[DFT (PBE)] PtPd3Si2Ge2 in Cmc21 (remark: doubtful: it includes the strain energy of another functional's geometry): formation energy = -0.5 eV atom⁻¹
[DFT (PBEsol)] tetragonal Al6TaTi in No. 123, neutral missing Ta atom, 32-atom cell, from the pure elements: defect formation enthalpy ΔHf = 1.7 eV
[DFT-LDA] tetragonal Cr2MgO4 in No. 141, neutral Cr antisite on the Mg site, 28-atom cell: net μ_spin per cell = 4 Bohr magnetons, max. atomic spin moment ms = 3.592 Bohr magnetons
[PET-OMat-S (machine-learned potential)] tetragonal Al5CuNbTi in No. 123, Zr on the Nb site, 1 in 4: energy of substitution = -0.1 eV
[DFT (PBEsol)] monoclinic Ni5Pd in No. 12, (100)-oriented surface, 3.8 Å film: DOS near EF (about ±0.2 eV) = 1.769 states/eV per atom, degree of spin polarisation around EF = -79.66 %, max. atomic spin moment ms = 0.851 Bohr magnetons
[PET-OMAD-S (machine-learned potential)] tetragonal AsW in No. 109: formation energy = 0.1 eV atom⁻¹
[PET-OMAD-S (machine-learned potential)] Zn2SSe in P3m1: volume per atom = 21 Å³/atom
[rev-vdW-DF2] CdCl2-type I2Ni in No. 166, 2D sheet, 2 layers (remark: not the ground state): net spin moment = 0.7 μ_B/atom
[DFT (PBEsol)] cubic CoCu2 in No. 225, (110)-oriented surface, 9.8 Å film (remark: doubtful: it includes the strain energy of another functional's geometry): specific surface energy = 1.7 J/m²
[DFT (PBEsol)] NiSi, (100)-oriented slab, about 8 Å thick: work function Φ = 4.9 eV
[DFT (PBE)] trigonal Ir2Si3 in No. 164, Ga on the Si site (6-fold site), 1 in 18: unit cell dimension a = 4.058 Å, length of lattice vector c = 5.227 Å, average bond length at the dopant site (6 nearest neighbors) = 2.584 Å, change in average atomic volume = 0.504 %
[DFT (PBE)] hexagonal MoSe4W in No. 187, neutral missing W atom, 24-atom cell (remark: doubtful: the moment doesn't fit the electron count, so bands are partly filled on this k-mesh): net μ_spin per cell = 0.719 Bohr magnetons, max. atomic spin moment ms = 0.137 Bohr magnetons
[DFT-LDA] monoclinic Nb2O8VW in No. 10: formation energy = -2.7 eV atom⁻¹
[r2SCAN meta-GGA] ilmenite CdO3Ti in No. 148, (10-11)-oriented surface, 4.3 Å film: conduction band minimum below the vacuum level = 3.2 eV
[DFT (PBEsol)] orthorhombic Se3Te2Zn5 in No. 44, (100)-oriented surface, 4.1 Å film: average nearest-neighbor distance ⟨dNN⟩ = 2.412 Å, height difference between the highest and lowest nuclei in the film = 2.803 Å, minimum interatomic distance = 2.367 Å
[PBE+D3(BJ)] CsCl-type CsH in No. 221: calculated bandgap energy = 2.5 eV [experimental value: CsH (Fm-3m): band gap 4.4 eV (at zero pressure)]
[PBE+D3(BJ)] trigonal Mo2Se3Te in No. 156, Sb on the Se site (site 3 of 3), under -1.5% of biaxial strain in the (0001) plane, 1 in 12: unit cell dimension a = 3.281 Å, length of lattice vector c = 13.11 Å, average bond length at the dopant site (3 nearest neighbors) = 2.737 Å, change in average atomic volume = 0.481 %
[PBE+D3(BJ)] monoclinic S3SeSn2 in No. 8, 2D sheet, 4 layers (remark: doubtful: the cell may not be fully relaxed): conduction band minimum below the vacuum level = 5.1 eV
[DFT (PBE)] monoclinic B2BaS4 in No. 9, neutral missing B atom (3-fold site), 28-atom cell, from the pure elements (remark: doubtful: it includes the strain energy of another functional's geometry): defect formation enthalpy ΔHf = 2.7 eV
[DFT (PBE)] cubic Na3SbSe4 in I-43m: calculated widest DOS gap near the Fermi level EF = 1.080 eV, calculated gap between the highest occupied and lowest unoccupied levels = 0.950 eV
[DFT-LDA] tetragonal LaPd2Sb2 in No. 129: DOS near EF (about ±0.4 eV) = 0.409 states/eV per atom
[DFT-LDA] rock-salt NSc in No. 225, (110)-oriented surface, 9.5 Å film (remark: doubtful: it includes the strain energy of another functional's geometry): specific surface energy = 3.0 J/m²
[MACE-MPA-0 (machine-learned potential)] hexagonal GeO2: volume per atom = 14 Å³/atom [experimental value: volume 13.54 Å³/atom (298 K, diffraction)]
[MACE-MPA-0 (machine-learned potential)] cubic CoRu3Si8 in No. 221 (remark: doubtful: the cell and its end members may not have kept one structure): alloy formation enthalpy from the Fm-3m parent compounds CoSi2 and RuSi2 = -3.075 meV atom⁻¹